First-principles data

Compound  Space group  System  Functional  Volume [Å³ per atom]  measured
rock-salt SnTe  Fm-3m  +1.6% uniaxial strain along [110]  PBEsol  31.3  unstrained SnTe (Fm-3m): volume 31.45 Å³/atom (diffraction)
rhombohedral potassium niobate  -  +1% biaxial strain parallel to (0001)  LDA  12.6  unstrained KNbO3 (P4mm): volume 12.98 Å³/atom (diffraction)
Ge2SeTe  Cm, monoclinic  +1% biaxial strain parallel to (010)  r2SCAN  26.2  -
Ti2Ag  I4/mmm  +1.5% uniaxial strain along [110]  LDA  16.1  -
Pt3Bi2Se2  I213  -2% uniaxial strain along [110]  PBE  23.3  -
Mg2TiGeO6  R3, rhombohedral  -0.8% biaxial strain parallel to (0001)  PBE  10.2  -
Ge3SiO8  C2/m  -2.4% uniaxial strain along [100]  PET-OMAD-S (machine-learned potential)  8.9  -
Na2Nb3S6  R32, rhombohedral  -  PBEsol  19.0  -
CuNi3Fe8O16  C2  -  PBE+U  11.1  -
Mg2SiO4  Fd-3m  -  PET-MAD-S 1.6 (machine-learned potential)  9.4  volume 9.36 Å³/atom (diffraction)
GaAlAsSb  R3m, rhombohedral  +2% biaxial strain parallel to (10-10)  PBE  27.7  -
zirconium silicate  P2, monoclinic  -  MACE-MPA-0 (machine-learned potential)  19.4  ZrSiO4 (I41/amd): volume 10.93 Å³/atom (diffraction)